formula, space group, system, theory, remark, result, experiment
Br2ILi, P63/mmc, -, revPBE0, -, calculated lowest direct band-gap energy E_dir 2.549 eV, -
PtV, P4/mmm, (001) in-plane biaxial strain of +2%, r2SCAN, -, a 2.738 angstrom; c-axis length 3.831 angstrom; crystal density 14.22 g/cm3; mean nearest-neighbour (NN) spacing 2.724 angstrom; d_min(Pt–first shell) 2.724 angstrom; longest Pt bond length in the first coordination shell 2.738 angstrom, "unstrained PtV (P4/mmm): a = 2.694, c = 3.88 Å (diffraction)"
AuMnNbTi, P4mm, -, PBEsol, -, aggregate compressional wave velocity V_P 4.801 km s⁻¹; polycrystalline transverse sound velocity 2.460 km s⁻¹; elastic Debye temperature θ_D 328.2 K, -
Ta4W, R-3m, on the lattice of V4W, LDA, -, electronic DOS in a window of about ±0.2 eV centered on the Fermi energy 0.775 states/eV per atom, -
LaPPd, I41md, -, PBEsol+SOC, -, electronic DOS in a window of about ±0.2 eV centered on the Fermi energy 0.459 states/eV per atom, -
KNa2OPS3, Cm, -, PBEsol, -, mean atomic volume 21.7 Å^3/atom, -
Bi2Cd2KNa, P4mm, keeping the KNaMg2Bi2 lattice, r2SCAN, -, "mean nearest-neighbour (NN) spacing 3.187 angstrom; ⟨d_NN⟩ (Cd site, 4-fold coordination) 3.040 angstrom", -
CN2TaZr2, Imm2, -, PET-OMAD-S (machine-learned potential), -, formation enthalpy -1.47 eV/atom, -
AlO4Ru, P21/c, -, r2SCAN, doubtful, mean atomic volume 9.8 Å^3/atom, -
Ni2Si2Ta, I4/mmm, -, SG4, -, elastic constant C33 337.3 GPa; elastic constant C44 93.63 GPa; ν_VRH 0.329; aggregate compressional wave velocity V_P 5.957 km s⁻¹; polycrystalline transverse sound velocity 3.008 km s⁻¹; elastic Debye temperature θ_D 431.6 K, -
CrCl3 (chromium(III) chloride), R-3c, keeping the MoCl3 lattice, r2SCAN, -, magnetic moment 0.00 μB/atom, "unstrained CrCl3 (rhombohedral low-temperature phase, R-3): saturation moment per atom 0.75 μB (in a saturating field, 2 K, magnetization)"
BaLu2Se4, Fd-3m, -, HSE06, -, formation enthalpy -2.06 eV/atom, -
As4Ba3P2Sr3, P-62m, -, LDA, -, calculated band gap 0.15 eV, -
AlZnZr2, Cmmm, -, PBEsol, -, a 6.024 angstrom; length of lattice vector b 8.026 angstrom; c-axis length 3.023 angstrom; crystal density 6.243 g/cm3; mean nearest-neighbour (NN) spacing 2.929 angstrom, -
Mo3Nb2Ta, P2/m, -, MS-PBEl, -, electronic DOS in a window of about ±0.2 eV centered on the Fermi energy 0.648 states/eV per atom, -
Hf4ScTi, Amm2, -, r2SCAN, -, a 4.969 angstrom; length of lattice vector b 9.524 angstrom; c-axis length 5.501 angstrom; crystal density 10.29 g/cm3; mean nearest-neighbour (NN) spacing 3.068 angstrom; d_min(Hf–first shell) 3.047 angstrom, -